When Hf1 S3 Se1 Ti1 (space group Cm) is calculated with rVV10 (remark: doubtful: it relaxed to a cell whose proportions differ from the given one's by over 8%), the atomic volume is 22.0 A^3/atom.
When Sn1 Ti3 (space group Pm-3m) is calculated with HISS, the atomic volume is 17.7 A^3/atom.
When ZnCd3S4 (space group I-42m) is calculated with MS1, the atomic volume is 24.2 A^3/atom.
When Be2 N3 P1 (space group Cmc21) (+0.75% uniaxial strain along [001]) is calculated with MACE-MPA-0 (machine-learned potential), the atomic volume is 8.0 A^3/atom.
When MgScNO (space group P4/mmm) (-2.4% uniaxial strain along [001]) is calculated with PET-MAD-S 1.6 (machine-learned potential), the atomic volume is 10.4 A^3/atom.
We ran vdW-DF3-opt2 on Al2 Ge2 La1 (space group I4/mmm) and found that its atomic volume is 20.4 A^3/atom. In the lab, Al2 Ge2 La1 (P-3m1) shows a volume of 22.43 Å³/atom (diffraction).
When Ba1 H6 Pd1 (space group R-3m) is calculated with r2SCAN, the atomic volume is 11.9 A^3/atom.
We ran PBEsol on C2 Mo2 V1 (space group R-3m) and found that its atomic volume is 10.8 A^3/atom.
We ran SevenNet-0 (machine-learned potential) on C1 F1 O3 Rb1 Tl2 (space group P21/m) and found that its atomic volume is 20.1 A^3/atom.
When HfTiN (space group P4/nmm) is calculated with r2SCAN, the atomic volume is 13.7 A^3/atom.
We ran WC on Zn6SeTe5 (space group P-4m2) and found that its atomic volume is 27.8 A^3/atom.
We ran optB86b-vdW on scheelite-type LuVO4 and found that its atomic volume is 11.4 A^3/atom. Experimentally, LuVO4 (I41/amd) has a volume of 12.80 Å³/atom (298 K, diffraction).
We ran AM05 on rhombohedral KNbO3 (space group R3m) (+0.8% biaxial strain in the (11-20) plane) and found that its atomic volume is 13.0 A^3/atom. Measurements on unstrained KNbO3 (P4mm) find a volume of 12.98 Å³/atom (diffraction).
When As1 N3 Sc4 (space group Pm-3m) is calculated with r2SCAN, the atomic volume is 13.9 A^3/atom.
When Mg2 Ni3 W1 (space group P4/mmm) is calculated with optB88-vdW, the atomic volume is 13.6 A^3/atom.
When Pb1 Si1 Sn2 (space group P3m1) (at 3 GPa) is calculated with LDA, the atomic volume is 28.6 A^3/atom.